Crystal	Symmetry	System	Functional	Remark	Result	lab value
rhombohedral B6O	R-3m	-1% biaxial strain in the (0001) plane	PBEsol	without LO-TO splitting	top optical phonon 1167 cm⁻¹	-
MgGeO3 ilmenite	-	-	PBEsol	-	lattice constant a 4.962 Å; lattice constant c 13.76 Å; density 4.923 g/cm³; mean distance to the nearest neighbour 1.902 Å; mean distance from Ge to its 6 nearest neighbours 1.916 Å	a = 4.937, c = 13.741 Å (298 K, X-ray powder diffraction), density = 4.97 g/cm³ (ilmenite)
trigonal TaSiC2	P3m1	-	r2SCAN	without LO-TO splitting	top optical phonon 741 cm⁻¹	-
rhombohedral K4BeSb2	R-3m	-	PET-OMat-S (machine-learned potential)	doubtful	mean lattice thermal conductivity at 300 K 0.783 W/(m K); lattice thermal conductivity across the c axis at 300 K 0.792 W/(m K); lattice thermal conductivity along the c axis at 300 K 0.767 W/(m K); mean lattice thermal conductivity at 300 K with a single isotope of each element 0.784 W/(m K)	-
tetragonal rutile SnO2	-	at 12 GPa	GW (G₀W₀@PBE)	-	calculated smallest direct gap 3.063 eV	SnO2 (rutile, P42/mnm) at ambient pressure: band gap = 3.5 eV
w-BN	P63mc	at 2.5 GPa	WC	-	hole mass (harmonic mean over directions) 0.694 m_e	-
Zn2SSe	P3m1	+1.6% biaxial strain in the (0001) plane, other dimensions held	Stillinger-Weber (force field)	without LO-TO splitting	top optical phonon 432 cm⁻¹	-
zincblende ZnSe	F-43m	-	PBE	-	calculated smallest direct gap 1.136 eV	band gap = 2.67 eV (300 K, direct)